DFT results

- BiCaEu2Na3Sb2 in Amm2: r2SCAN+rVV10 5d orbital population per Eu atom (occupied states) 1.4, 4f orbital population per Eu atom (occupied states) 7.0, band center ε_4f − E_VBM of occupied Eu states -0.21 eV, 6s orbital population per Bi atom (occupied states) 1.7, band center ε_6s − E_VBM of occupied Bi states -10.74 eV, 6p orbital population per Bi atom (occupied states) 4.5
- AgAlSe4Zn2 in I-42m: r2SCAN meta-GGA valence-band hole effective mass within the ab plane 1.0 m_0, effective hole mass along the crystallographic c axis 0.78 m_0
- F7TcTl3 in Cm: r2SCAN+rVV10 shifted to the HSE06 gap static index of refraction (electronic only) 1.81, ion-clamped dielectric constant 3.28, refractive index n (λ = 589 nm) 1.85, optical birefringence (λ → ∞) 0.070, Δn(589 nm) 0.081, V-number 27
- AgFe3(SO4)2(OH)6 in R-3m: r2SCAN+U volume per atom 9.9 Å³ per atom; vs observed: volume 9.84 Å³/atom (183 K, diffraction)
- CaCu2GaZn in Imm2: r2SCAN meta-GGA volume per atom 17.5 Å³ per atom
- CoCu2F8 in P-1: r2SCAN+U+rVV10 VB1–VB2 splitting in the spin channel of the VBM 1.11 eV
- Ca2FeN2Ni in Pmmm: r2SCAN meta-GGA Fermi-level density of states 0.045 per eV per atom
- Cr6GaSi in Pm-3: r2SCAN meta-GGA mean net atomic charge of Cr from Bader analysis 0.28 e, mean net atomic charge of Ga from Bader analysis -0.70 e, mean net atomic charge of Si from Bader analysis -1.00 e
- CsF5RbZn in Pmmm: r2SCAN + spin-orbit coupling μ_orb of Zn (spins ∥ b) 0.010 μB, local orbital moment on Zn for spin quantisation along the c axis 0.010 μB
- Ti4Fe2In5 in P2/m: r2SCAN meta-GGA stiffness matrix element C11 175 GPa, stiffness matrix element C12 50.5 GPa, stiffness matrix element C13 55.0 GPa, stiffness matrix element C22 169 GPa, stiffness matrix element C23 50.5 GPa, stiffness matrix element C33 180 GPa
- Ho5Mg24 in I-43m: r2SCAN meta-GGA stiffness matrix element C11 84.5 GPa, stiffness matrix element C12 21.1 GPa, stiffness matrix element C44 19.9 GPa
- C2RuTa4 in Cmcm: r2SCAN meta-GGA PDOS(EF) of tantalum 5d orbitals per eV per atom of Ta 0.52, PDOS(EF) of ruthenium 4d orbitals per eV per atom of Ru 0.61, PDOS(EF) of carbon 2p orbitals per eV per atom of C 0.087
- Cu2Sn3Y2 in Cmcm, 119Sn Mössbauer spectroscopy: r2SCAN meta-GGA average Mössbauer isomer shift (IS) referenced to CaSnO3 or SnO2 1.81 mm/s
- AgCCoLa2 in P4/mmm: r2SCAN + spin-orbit coupling magnetocrystalline anisotropy constant 0.13 MJ/m³, MCA energy 0.089 meV per magnetic atom
- AlInZr2 in P4/mmm: r2SCAN meta-GGA distance between the nearest zirconium and aluminum atoms 2.96 Å, smallest indium–indium separation d_min 3.07 Å
- C2H12Cl2N8O10Sr in P-1: r2SCAN+rVV10 volume per atom 10.2 Å³ per atom; vs observed: volume 10.60 Å³/atom (153 K, diffraction)